orthorhombic Mg3Hf3NiPd5 [Cmm2, No. 35] | hybrid DFT (HSE06) | electronic density of states near the Fermi level (within about 0.4 eV): 0.438 states/eV per atom
tetragonal Nb3CN2 [I4/mmm, No. 139] | PET-OMAD-S (machine-learned potential) | bulk elastic modulus: 289 GPa
triclinic CaZrPbO5 [P-1, No. 2], +2.4% uniaxial strain along [100] | hybrid DFT (HSE06) | calculated VBM–CBM gap: 2.93 eV
tetragonal LaYBi [P4/nmm, No. 129] | hybrid DFT (HSE06) | calculated VBM–CBM gap: 0.00 eV
NaAlSe2 [P-3m1] | PET-OMat-S (machine-learned potential) | bulk elastic modulus: 47 GPa
V2Ga [I4/mmm] | hybrid DFT (HSE06) | electronic density of states near the Fermi level (within about 0.2 eV): 0.475 states/eV per atom | average electron speed at the Fermi level: 4.730 10⁵ m/s | polycrystalline shear modulus in the Voigt-Reuss-Hill approximation: 103.6 GPa | VRH Young's modulus: 259.4 GPa | elastic stiffness c11: 289.5 GPa | elastic stiffness c12: 148.3 GPa
monoclinic silicon monophosphide [Cm, No. 8] | HISS | calculated VBM–CBM gap: 1.15 eV [measured: SiP (Cmc21): band gap = 1.71 eV]
tetragonal RuTiAl [I4mm, No. 107], +6.75% shear strain between [110] and [001] | DFT (r2SCAN) | net spin moment: 0.32 Bohr magnetons per atom
YScF6 [Fm-3m] | hybrid DFT (HSE06) | V/N: 18.4 Å^3/atom
tetragonal CoPb2 [I4/mcm, No. 140] | DFT (PBEsol) | θD^el: 205.7 K
tetragonal LaPd2B2C [I4/mmm, No. 139] | WC | V/N: 13.2 Å^3/atom
Ti2ZnGa [I4/mmm] | mBEEF | V/N: 15.3 Å^3/atom
orthorhombic TaNbBi2 [Pmm2, No. 25], +2% biaxial strain in the (010) plane | hybrid DFT (HSE06) | calculated VBM–CBM gap: 0.00 eV
wurtzite-derived beta-copper(I) gallium oxide | DFT (PBEsol) (remark: without LO-TO splitting) | highest phonon wavenumber at q = 0 (without LO–TO splitting): 678 1/cm [measured: CuGaO2 (rhombohedral delafossite, R-3m): highest zone-centre phonon = 729 cm⁻¹ (Raman spectroscopy)]
rhombohedral Y2In2AlN5 [R-3m, No. 166], +4.5% shear strain between [0001] and [11-20] | DFT (PBEsol) (remark: without LO-TO splitting) | highest phonon wavenumber at q = 0 (without LO–TO splitting): 627 1/cm
orthorhombic Sn2Mo2CGe3 [Pmm2, No. 25] | AM05 (remark: doubtful: it includes the strain energy of another functional's geometry) | formation energy per atom: 0.67 eV/atom